First-principles data

MACE-MPA-0+D3(BJ) (machine-learned potential) run on Ga3Al2P4As in Imm2, neutral Ga vacancy (next to 1 As and 3 P), 30-atom cell, from the pure elements finished: formation energy E_f = 3.07 eV
PBEsol run on LaRh3B2 in P6/mmm, #191 finished: D(E) averaged from about 0.4 eV below to about 0.4 eV above EF = 0.449 states/eV per atom
PBE run on TiWO5 in Pmn21, (100) surface, 3.8 Å film finished: IP = 6.95 eV
SevenNet-0 (machine-learned potential) run on D03 Fe3Ga, (110) slab, 4.0 Å film finished: surface formation energy = 1.59 J/m^2
PBE0@PBE run on yttrium tantalate in P2/c, #13, (010) slab, 5.4 Å film finished: calculated Eg = 7.48 eV; vs lab value: YTaO4 (P2/c): optical gap 5.1 eV (at an unstated temperature, from absorption and luminescence, on a powder)
PBE+D3(BJ) run on HfTaSe4 in P2/m, #10 finished: ΔHf = -1.04 eV/atom
MACE-MPA-0 (machine-learned potential) run on InCu7O4 in P2/m, neutral O vacancy (3-fold site), 24-atom cell, from the pure elements finished: formation energy E_f = 2.18 eV
HSE06 run on CaMgTe2 in P3m1, (11-20) surface, 7.1 Å film finished: calculated Eg = 3.24 eV